[DFT (PBE)] Al4PAs2Sb (Cm): electron effective mass = 0.14 mₑ
[DFT (PBE)] MgZnSn2O6 (R3), (11-20)-plane biaxial strain: +3%: cell volume per atom = 12.3 A^3/atom
[r2SCAN meta-GGA] TiAl2 (Cmmm): DOS within ~0.2 eV of E_F = 0.394 states/eV per atom
[DFT-LDA] Ga2Se2Te, sheet, on the lattice of Sb2Se2Te: DOS within ~0.2 eV of E_F = 0.837 states/eV per atom
[DFT (PBEsol)] Ga3AlN2As2 (Cmm2): unit cell dimension a = 7.113 angstrom, unit-cell parameter b = 7.187 angstrom, unit cell dimension c = 5.075 angstrom, density = 5.300 g/cm³, mean nearest-neighbor separation = 2.100 angstrom, minimum distance from N to its nearest neighbors = 1.957 angstrom
[WC] NaLuTi2O6 (Amm2), external pressure of 7.5 GPa: theoretical minimum direct energy gap = 2.829 eV
[MACE-MPA-0 (machine-learned potential)] RuCoPtAg (Pmmm), at 3 GPa: cell volume per atom = 14.3 A^3/atom
[WC] Mn5Ge3 (P63/mcm) (remark: doubtful: it includes the strain energy of another functional's geometry): formation enthalpy = -0.10 eV atom⁻¹
[SCAN] PbAl2TiO6 (P4/mmm) (remark: doubtful): electron effective mass = 1.20 mₑ
[DFT (PBEsol)] MnBiSbTe4, sheet: EA = 4.15 eV
[DFT (PBE)] Lu2CoGe4 (Cmcm): formation enthalpy = -0.55 eV atom⁻¹
[rigid-ion Morse (force field)] tetragonal perovskite strontium zirconium oxide, ε_[110] = -2%, uniaxial: ΔE vs. the undeformed cell = 5.774 meV atom⁻¹, uniaxial stress (tension positive) = -6.703 GPa
[r2SCAN meta-GGA] strontium hafnate (SrHfO3) (P4/mbm) (remark: doubtful: it includes the strain energy of another functional's geometry): energy relative to the I4/mcm phase = 6.31 meV atom⁻¹
[DFT (PBEsol)] Ge4Te3Se (R3m): bulk modulus B_0 = 43 GPa
[DFT (PBEsol)] manganese diboride (MnB2) (P6/mmm), (0001)-plane biaxial strain: +1.5%: unit cell dimension a = 3.034 angstrom, unit cell dimension c = 2.860 angstrom, density = 5.575 g/cm³, mean nearest-neighbor separation = 1.922 angstrom, minimum distance from Mn to its nearest neighbors = 2.261 angstrom, longest Mn–X distance (X = first-shell neighbor) = 2.261 angstrom [measured: unstrained MnB2 (AlB2 type, P6/mmm): a = 3.007, c = 3.037 Å; unstrained MnB2 (P6/mmm): density = 5.344 g/cm³ (X-ray)]
[r2SCAN meta-GGA] C15 SrPd2, with the lattice vectors of SrRh2 (remark: without LO-TO splitting): highest Γ-point phonon frequency = 249 cm⁻¹
[r2SCAN meta-GGA] GaAl6PAs6 (Cm): formation enthalpy = -0.62 eV atom⁻¹
[PET-OMAD-S+D3(BJ) (machine-learned potential)] lithium bromide (LiBr) (F-43m): bulk modulus B_0 = 23 GPa [measured: LiBr (Fm-3m): bulk modulus = 26.3 GPa (4.2 K)]
[DFT-LDA] layered perovskite Li2SrTa2O7 (I4/mmm), (001)-plane biaxial strain: +2.4%: minimum optical phonon frequency ω_min at the Γ point (imaginary modes negative) = -65.10 cm⁻¹
[PET-OMat-S (machine-learned potential)] Bi2ScFeO6 (R3), (11-20)-plane biaxial strain: +1%: cell volume per atom = 13.6 A^3/atom
[SevenNet-0+D3(BJ) (machine-learned potential)] In2Ga3AlSb6 (P3m1): Voigt–Reuss–Hill shear modulus = 13.97 GPa, E_Hill = 37.98 GPa, second-order elastic constant C11 = 62.27 GPa, second-order elastic constant C12 = 36.92 GPa, second-order elastic constant C13 = 33.54 GPa, second-order elastic constant C33 = 73.63 GPa
[SevenNet-l3i5 (machine-learned potential)] MgCdZnO3 (P3m1): cell volume per atom = 13.8 A^3/atom
[DFT (PBE)] BaSrH4 (P4/mmm): electron effective mass = 0.52 mₑ
[DFT (PBEsol)] Li2Mg2CO (R3m): cell volume per atom = 11.3 A^3/atom